First-principles data

At the PBEsol level, PdPtSn8 in No. 21 shows a longitudinal sound speed in the polycrystalline material of 3.569 km/s, an aggregate shear-wave velocity VS of 1.874 km/s and a Debye temperature from elastic constants of 217.8 K. According to PBEsol, ordered In0.5Al0.5N in No. 8 has an a of 12.30 Å, a lattice parameter b of 3.298 Å and a c of 7.816 Å. At the PBEsol level, Sb4AsPS4(010) surface in No. 8 (7.9 Å thin film) shows a CBM depth below vacuum of 4.91 eV. At the r2SCAN level, the (010) surface of SiSn in Imm2 (3.7 Å film, hydrogen-capped) shows a distance between the slab's top and bottom atomic planes, not counting H of 1.065 Å and a shortest distance between non-H atoms of 2.589 Å. According to r2SCAN, a sheet of Al4InGaSe6 (remark: doubtful) has an E_vac − E_VBM of 6.07 eV. According to vdW-DF-C09, SrCaTiSnO6 in Pmmm (remark: doubtful) has a me* of 1.68 m0. According to PBEsol, β-gallium oxide(100) surface (17.9 Å thin film) has an E_vac − E_VBM of 7.07 eV. According to vdW-DF, a neutral Ge vacancy in Ge2As2Te5 in P-3m1 (36-atom cell, from the pure elements) (remark: doubtful: it includes the strain energy of another functional's geometry) has an E_form of -0.31 eV. At the PBE+D3(BJ) level, 2H-copper gallium oxide(11-20) surface (4.5 Å thin film) shows a calculated direct band gap of 0.566 eV. In experiments on CuGaO2 (Pna21), the optical gap is 1.47 eV (at an unstated temperature, by diffuse reflectance, on a powder). At the HSE06 level, AlIn3Ga4Sb8 in Cm (remark: doubtful: it includes the strain energy of another functional's geometry) shows an energy of mixing ΔE_mix (reference states: InGaSb2 and AlGaSb2, both in space group Cm) of 4.151 meV/atom. At the PBEsol level, substitutional Ag on the Ca site (Ag_Ca) in calcium indate in No. 141 (substituted fraction x = 1/4) shows a substitution energy of 6.90 eV. At the r2SCAN level, substitutional S on the Se site (S_Se) (site 3 of 3) in ordered CdSe0.5Te0.5 in No. 156 (substituted fraction x = 1/9) shows an a of 4.480 Å, a c of 21.94 Å, a mean dopant-site bond length (CN = 4) of 2.604 Å and a change in cell volume per atom of -0.686 %. According to PBE, RuNbO4(100) surface in No. 65 (6.5 Å thin film) (remark: doubtful: it includes the strain energy of another functional's geometry) has a surface energy σ of 0.84 J/m2. According to vdW-DF-cx, Hg substituting for Cu in Cu2ZnSnSe4 in I-42m (1 in 8) (remark: doubtful: it includes the strain energy of another functional's geometry) has a substitution energy of 0.17 eV. At the PBE level, zinc oxide shows a calculated direct band gap of 0.793 eV. As measured, it has a band gap of 3.2 eV (bulk). At the PBEsol level, ordered Cd0.25Zn0.75O(010) surface in No. 8 (6.6 Å thin film) shows an average distance from each atom to its closest neighbor of 1.934 Å, a film thickness (nucleus to nucleus) of 5.338 Å and a closest atom–atom distance of 1.861 Å. According to PBE, copper(111) surface (10.3 Å thin film) (remark: doubtful: it includes the strain energy of another functional's geometry) has a surface energy σ of 1.28 J/m2. Experimentally, Cu (Fm-3m) has a mean surface energy of 1.72 J/m² (polycrystal). At the PBE level, HfTi2N3(110) surface in No. 139 (8.7 Å thin film) shows a mean density of states in a window of roughly ±0.2 eV centred on EF of 0.482 states/eV per atom. According to HSE06, SnBiSbTe4 in No. 160 (remark: doubtful: the step to a band edge, which was taken from another method's bands, may not hold here) has a calculated bandgap of 0.48 eV. At the PBE level, substitutional Cd on the Na site (Cd_Na) in Na2Au in No. 140 (substituted fraction x = 1/16) (remark: doubtful: it includes the strain energy of another functional's geometry) shows a substitution energy of 0.07 eV. According to HSE06@PBE, substitutional Ag on the Li site (Ag_Li) in double perovskite Na2LiAlH6 (substituted fraction x = 1/4) has a calculated largest energy gap near the Fermi level of 2.251 eV and a calculated energy gap between occupied and unoccupied states of 2.251 eV. At the PBE+D4 level, ordered ZnSe0.125S0.375Te0.5 in No. 119 shows a ΔEf of -0.61 eV per atom. According to PBEsol, the (11-20) surface of HfWC in P3m1 (4.6 Å film) has a surface energy σ of 3.15 J/m2. At the PBE+D3(BJ) level, a sheet of BiTeCl in P63mc (3 layers) shows an average distance from each atom to its closest neighbor of 2.967 Å, a thickness d from the bottommost to the topmost atom of 15.94 Å and an average interlayer distance d of 6.270 Å.